MACE-MPA-0 (machine-learned potential) gives BiNaOS (I4₁md) a formation energy per atom of -1.0 eV per atom.
DFT-PBEsol gives NbO₈TaY₂ (P2) a formation energy per atom of -3.3 eV per atom.
DFT-PBEsol gives delta-HfN a formation energy per atom of -2.0 eV per atom. In experiments on HfN (Fm-3m), the formation enthalpy is -88.2 kcal/mol, or -1.91 eV/atom (B1, 298 K).
DFT-PBEsol predicts that AgCa (Cmcm) has a formation energy per atom of -0.3 eV per atom. In experiments on it, the formation enthalpy is -56 kJ/mol, or -0.29 eV per atom (by solution calorimetry).